{"compound": "NiAgCu2", "space_group": "P2/m", "system": "-1% (100) biaxial strain", "method": "PBEsol", "mean atomic volume [Å³/atom]": 12.3}
{"compound": "PbFBr", "space_group": "Cmcm", "experimental value": "PbFBr (P4/nmm): volume = 22.10 Å³/atom (diffraction)", "method": "rVV10", "mean atomic volume [Å³/atom]": 27.2}
{"compound": "BaVO2H", "space_group": "P4/mmm", "method": "PBEsol", "mean atomic volume [Å³/atom]": 12.1}
{"compound": "C22H24S2", "space_group": "P-1", "system": "at p = 0.5 GPa", "experimental value": "C22H24S2 (P-1) at ambient pressure: volume = 9.79 Å³/atom (300 K, diffraction)", "method": "r²SCAN+D3(BJ)", "mean atomic volume [Å³/atom]": 8.7}
{"compound": "InGaAs2", "space_group": "P3m1", "method": "PBEsol", "mean atomic volume [Å³/atom]": 25.4}
{"compound": "LiTcO4", "space_group": "Cmcm", "method": "HSE06", "mean atomic volume [Å³/atom]": 13.7}
{"compound": "PtNb2S4Se2", "space_group": "C2/m", "system": "+1.2% biaxial strain in the (010) plane", "method": "r²SCAN+D3(BJ)", "mean atomic volume [Å³/atom]": 20.6}
{"compound": "CoPt3Ni2Si3", "space_group": "Imm2", "system": "+1.5% uniaxial strain along [001]", "method": "HISS", "mean atomic volume [Å³/atom]": 13.1}